{"compound": "SrSnTi2O6", "space_group": "R3, No. 146", "method": "GW (G₀W₀@HSE06)", "theoretical direct band gap [eV]": 4.268}
{"compound": "Zn2SnSiW2O12", "space_group": "P-3, No. 147", "method": "GW (G₀W₀@r2SCAN)", "theoretical direct band gap [eV]": 4.050}
{"compound": "AlGa3Sn4O14", "space_group": "P1, No. 1", "system": "on the lattice of AlGa3Ge4O14", "method": "BLYP", "remark": "doubtful: a control may not isolate what it is meant to, or may not be quite as described", "theoretical direct band gap [eV]": 1.322}
{"compound": "LuScTa2N4O2", "space_group": "Fmm2, No. 42", "method": "LC-ωPBE", "theoretical direct band gap [eV]": 6.926, "median of the energy distribution of optical transitions [eV]": 11.17}
{"compound": "β-InSe", "system": "at 2 GPa", "method": "evGW0@PBEsol", "theoretical direct band gap [eV]": 1.228, "experimental value": "InSe (P63/mmc): band gap = 1.34 eV (as the energy of the lowest free exciton, at 17 K, by optical absorption, on a single crystal)"}
{"compound": "CaB4O7", "space_group": "Cmcm", "system": "+3.6% biaxial strain in the (001) plane", "method": "DFT-LDA", "theoretical direct band gap [eV]": 6.413}
{"compound": "zircon (ZrSiO4)", "method": "hybrid DFT (HSE06)", "theoretical direct band gap [eV]": 6.811, "Hill shear modulus [GPa]": 107.9, "Young's modulus (Voigt–Reuss–Hill average) [GPa]": 279.7, "c11 [GPa]": 420.2, "c12 [GPa]": 66.32, "c13 [GPa]": 155.9, "experimental value": "shear modulus = 108.92 GPa (zircon, single crystal, 298 K, Hill average from single-crystal elastic constants, ultrasonic pulse), Young's modulus = 230 GPa (zircon, 298 K, approximate), C11 = 423 GPa (zircon), C12 = 70.3 GPa (zircon, single crystal, set iii of three), C13 = 154.2 GPa (zircon, single crystal, set ii of three)"}
{"compound": "LaSO", "space_group": "Cmce, No. 64", "system": "-2.4% biaxial strain in the (010) plane", "method": "DFT (PBEsol)", "theoretical direct band gap [eV]": 2.000}
{"compound": "Ti3Si4C7", "space_group": "R3m", "system": "at 1.5 GPa", "method": "DFT (r2SCAN)", "theoretical direct band gap [eV]": 1.449}
{"compound": "GeS2", "space_group": "P21/c", "system": "on the lattice of SiS2", "method": "GW (G₀W₀@r2SCAN)", "theoretical direct band gap [eV]": 3.812}
{"compound": "LiSb3O8", "space_group": "C2/m", "method": "B3PW91", "theoretical direct band gap [eV]": 2.260}
{"compound": "CO2", "space_group": "R-3c, No. 167", "method": "r2SCAN+rVV10", "theoretical direct band gap [eV]": 7.389}
{"compound": "AgBC4PN3", "space_group": "R3m, No. 160", "system": "-1.2% uniaxial strain along [11-20]", "method": "DFT (PBEsol)", "theoretical direct band gap [eV]": 3.781}
{"compound": "Cu2InAlO4", "space_group": "P2/m, No. 10", "system": "at 3 GPa", "method": "mBJ", "theoretical direct band gap [eV]": 1.514}
{"compound": "Mg2SiS4", "space_group": "P-3m1, No. 164", "system": "-1% uniaxial strain along [11-20]", "method": "r2SCAN+D3(BJ)", "theoretical direct band gap [eV]": 2.847}
{"compound": "MgLiCuGeSTe3", "space_group": "P1", "method": "hybrid DFT (HSE06)", "theoretical direct band gap [eV]": 1.550, "median of the energy distribution of optical transitions [eV]": 5.366}
{"compound": "NaHSe", "space_group": "P21/m, No. 11", "system": "+1.5% shear strain between [001] and [010]", "method": "hybrid DFT (HSE06)", "theoretical direct band gap [eV]": 3.491, "harmonic average of the effective mass of holes over crystal directions [m_0]": 0.720, "energy relative to the unstrained structure [meV atom⁻¹]": 0.080, "shear stress [GPa]": 0.088}
{"compound": "Bi2As2Se3Te3", "space_group": "R3m", "method": "rev-vdW-DF2", "remark": "doubtful: the gap is so narrow that the bands may be crossed or inverted", "theoretical direct band gap [eV]": 0.144}
{"compound": "HfO2", "space_group": "Pbcn, No. 60", "system": "-1.5% uniaxial strain along [001]", "method": "GW (G₀W₀@r2SCAN)", "theoretical direct band gap [eV]": 6.827, "experimental value": "unstrained HfO2 (phase not stated): smallest direct gap = 5.9 eV"}
{"compound": "C4H10N4Se2", "space_group": "P-1, No. 2", "system": "at 4 GPa", "method": "TASK", "theoretical direct band gap [eV]": 3.692}
{"compound": "TiRuAl2", "space_group": "F-43m, No. 216", "system": "+0.75% biaxial strain in the (111) plane", "method": "GLLB-SC", "theoretical direct band gap [eV]": 0.950}
{"compound": "GeSn4S7Se3", "space_group": "P3m1", "method": "PBE0", "theoretical direct band gap [eV]": 1.952}
{"compound": "BaSe", "space_group": "P63/mmc, No. 194", "method": "DFT (r2SCAN)", "theoretical direct band gap [eV]": 2.357, "experimental value": "BaSe (phase not stated): smallest direct gap = 3.66 eV (2 K, at X)"}
{"compound": "akermanite Ca2MgSi2O7", "method": "WC", "theoretical direct band gap [eV]": 4.962}
{"compound": "LuHI2", "space_group": "P63/mmc", "method": "rev-vdW-DF2", "theoretical direct band gap [eV]": 3.074}
{"compound": "BaSeP2O8", "space_group": "C2/m, No. 12", "system": "-4.5% biaxial strain in the (001) plane", "method": "hybrid DFT (HSE06)", "theoretical direct band gap [eV]": 4.097, "energy relative to the unstrained structure [meV atom⁻¹]": 30.68, "mean in-plane normal stress in the tension-positive convention [GPa]": -7.794}
{"compound": "paraelectric PbBi2Ta2O9", "method": "DFT (r2SCAN)", "theoretical direct band gap [eV]": 3.181}
{"compound": "Bi2O3", "space_group": "P31c, No. 159", "system": "-3.6% biaxial strain in the (0001) plane, other dimensions held", "method": "DFT (r2SCAN)", "theoretical direct band gap [eV]": 2.025, "experimental value": "unstrained Bi2O3 (β, tetragonal, P-421c): band gap = 2.58 eV"}
{"compound": "Cd2Zn3Se3Te2", "space_group": "Cm", "method": "hybrid DFT (HSE06)", "theoretical direct band gap [eV]": 1.583}
{"compound": "ZrSn2PtSe8", "space_group": "P2/m, No. 10", "method": "PBE0", "theoretical direct band gap [eV]": 1.635}
{"compound": "Cu6TaVTe8", "space_group": "P-4m2, No. 115", "method": "sX-LDA", "theoretical direct band gap [eV]": 1.361}
{"compound": "SeO2", "space_group": "P212121, No. 19", "system": "at 3 GPa", "method": "r2SCAN0", "theoretical direct band gap [eV]": 6.005}